Calculated properties

Mo4S5Se3 (space group P3m1, no. 156) (under biaxial strain of +1% in the (0001) plane) was studied in r2SCAN+D3(BJ), where its strain energy per atom equals 3.053 meV atom⁻¹ and its mean in-plane stress (negative in compression) equals 2.562 GPa.
Within GGA-PBE, Cs2Sn4Cl5Br5 (space group Cm, no. 8) is found to have a formation enthalpy of -1.25 eV atom⁻¹.
Within r²SCAN, Pb2O3 (space group P2_1/c, no. 14) is found to have a unit-cell parameter a of 7.605 angstrom, a lattice parameter b of 5.683 angstrom, a unit-cell parameter c of 7.870 angstrom, a D_calc of 9.809 g/cm3, an average nearest-neighbor distance ⟨d_NN⟩ of 2.188 angstrom and a β (conventional cell) of 113.0 degrees. Measurements on Pb2O3 (P21/c) find a density of 10.05 g/cm³ (monoclinic).
HfZrTi2N4 (space group Cm) (+3% uniaxial strain along [010], other dimensions held) was studied in r²SCAN, where its density of electronic states g(E) within roughly 0.2 eV on either side of the Fermi level equals 0.407 states/eV per atom.
Within MS2, Cd5SSe2Te2 (space group Imm2, no. 44) is found to have an electron band mass of 0.09 m0.
SiS2-type BeCl2 was studied in PBE0@PBE, where its calculated band gap equals 8.61 eV.
GaAl3AsSb3 (space group Cm, no. 8) was studied in GGA-PBE, where its electron band mass equals 0.05 m0.
Within PBE+D3(BJ), TaSe2 (space group P63/mmc) is found to have a mean atomic volume of 21.4 Å³/atom. In the lab, TaSe2 (P63/mmc) shows a volume of 21.58 Å³/atom (diffraction).
face-centered cubic Ru was studied in GGA-PBE, where its density of electronic states g(E) within roughly 0.2 eV on either side of the Fermi level equals 1.113 states/eV per atom and its average Fermi velocity equals 6.639 10⁵ m/s.
GaAlP2 (space group P3m1, no. 156) was studied in PET-MAD-S 1.6 (machine-learned potential), where its elastic stiffness constant C44 equals 40.28 GPa, its Poisson's ratio from the Hill-averaged bulk and shear moduli equals 0.248, its empirical Vickers hardness estimate equals 7.395 GPa, its longitudinal wave velocity of the polycrystalline aggregate equals 6.731 km/s, its transverse sound velocity v_t of the polycrystalline aggregate equals 3.898 km/s and its Debye temperature derived from elastic moduli equals 471.1 K.
In2AlN3 (space group P-3m1, no. 164) (+2.4% strain applied along the [11-20] axis) was studied in GGA-PBEsol, where its electron band mass equals 0.13 m0.
TaNbN2 (space group C2, no. 5) (+1% (010) biaxial strain, out-of-plane dimension fixed) was studied in GGA-PBE, where its density of electronic states g(E) within roughly 0.4 eV on either side of the Fermi level equals 0.136 states/eV per atom, its strain energy per atom equals 4.867 meV atom⁻¹ and its mean in-plane stress (negative in compression) equals 6.841 GPa.
anti-NiAs-type NbN was studied in PET-MAD-S 1.6 (machine-learned potential), where its formation enthalpy equals -1.15 eV atom⁻¹. In experiments on NbN (hexagonal), the formation enthalpy is -56.8 kcal/mol.
Within SCAN, VFeCoGe (space group F-43m, no. 216) is found to have a density of electronic states g(E) within roughly 0.2 eV on either side of the Fermi level of 0.269 states/eV per atom, an average Fermi velocity of 2.592 10⁵ m/s, an electron spin polarization in an energy window around E_F of 90.15 % and a maximum site-projected spin moment of 1.252 μB.
Within HSE06@PBE, KLiNb2O6 (space group R32, no. 155) is found to have a calculated band gap of 3.80 eV.
Hf2Ti2VSi3 (space group Pm, no. 6) (under biaxial strain of -1.5% in the (010) plane) was studied in GGA-PBE, where its density of electronic states g(E) within roughly 0.2 eV on either side of the Fermi level equals 0.697 states/eV per atom, its electron spin polarization in an energy window around E_F equals 1.81 %, its maximum site-projected spin moment equals 0.449 μB, its strain energy per atom equals 4.659 meV atom⁻¹ and its mean in-plane stress (negative in compression) equals -3.014 GPa.
Within PBE+D4, cubic LaAlO3 (space group Pm-3m, no. 221) (under biaxial strain of +2% in the (111) plane) is found to have a strain energy per atom of 11.51 meV atom⁻¹ and a mean in-plane stress (negative in compression) of 8.524 GPa.
Within SevenNet-l3i5 (machine-learned potential), PbCdSSe (space group P4/mmm, no. 123) is found to have a bulk modulus of 57 GPa.
Within MACE-MPA-0 (machine-learned potential), Pd4GeSi (space group P-6) (-2.25% biaxial strain in the (0001) plane) is found to have a strain energy per atom of 7.163 meV atom⁻¹ and a mean in-plane stress (negative in compression) of -3.482 GPa.
InGaAl2As2Sb2 (space group C2, no. 5) was studied in SevenNet-l3i5 (machine-learned potential), where its bulk modulus equals 53 GPa.
Rb2Mg5Sn3 (space group I4/mmm, no. 139) was studied in DFT-LDA, where its mean atomic volume equals 28.3 Å³/atom.
cubic CsSnBr3 (+1% strain applied along the [110] axis) was studied in GGA-PBE, where its lowest optical-branch frequency at the BZ center (negative for an imaginary mode) equals -39.93 cm-1.
Ge7Si5 (space group P3m1, no. 156) (under biaxial strain of -3% in the (10-10) plane) was studied in GGA-PBEsol, where its mean atomic volume equals 20.8 Å³/atom.
WMoS2Se2 (space group Pm, no. 6) (under biaxial strain of +1.5% in the (001) plane) was studied in DFT-LDA, where its electron band mass equals 0.56 m0.
LaYO3 (space group P3m1, no. 156) (external pressure of 7.5 GPa) was studied in revPBE, where its calculated lowest direct bandgap equals 4.510 eV.
BaCl2 (space group P-62m) (-2% uniaxial strain along [0001]) was studied in CHGNet 0.3.0 (machine-learned potential), where its strain energy per atom equals 0.820 meV atom⁻¹ and its uniaxial stress (+ tensile, − compressive) equals -0.432 GPa.
BaSrNI (space group R3m, no. 160) was studied in GGA-PBE, where its electron band mass equals 0.24 m0.
Within GGA-PBE, NiFe (space group Pm-3m, no. 221) is found to have a formation enthalpy of 0.08 eV atom⁻¹.
Pt was studied in r²SCAN, where its density of electronic states g(E) within roughly 0.2 eV on either side of the Fermi level equals 1.763 states/eV per atom, its average Fermi velocity equals 4.316 10⁵ m/s, its Voigt–Reuss–Hill shear modulus equals 51.01 GPa, its Young's modulus (Voigt–Reuss–Hill average) equals 144.1 GPa, its elastic stiffness constant C11 equals 330.6 GPa and its elastic stiffness constant C12 equals 243.7 GPa. In experiments on it, the shear modulus is 61 GPa (fcc, commercial purity), the Young's modulus is 172 GPa (293 K), the C11 is 346.7 GPa (cubic, single crystal) and the C12 is 250.7 GPa (single crystal, 300 K).
ScAlN2 (space group P4/mmm, no. 123) (under biaxial strain of -1.5% in the (100) plane) was studied in r²SCAN, where its calculated lowest direct bandgap equals 1.034 eV.
CuPt-ordered InAlP2 (space group R3m) was studied in HSE06@PBE, where its calculated lowest direct bandgap equals 2.164 eV. When Al0.5In0.5P (alloy, F-43m) is measured, the smallest direct gap is 2.61 eV (film, 6e+17 carriers per cm³, p-type cladding layer in laser structure, photoreflectance).
Within WC, MoCoSi (space group Amm2, no. 38) (+1% strain applied along the [001] axis) is found to have a calculated band gap of 0.00 eV.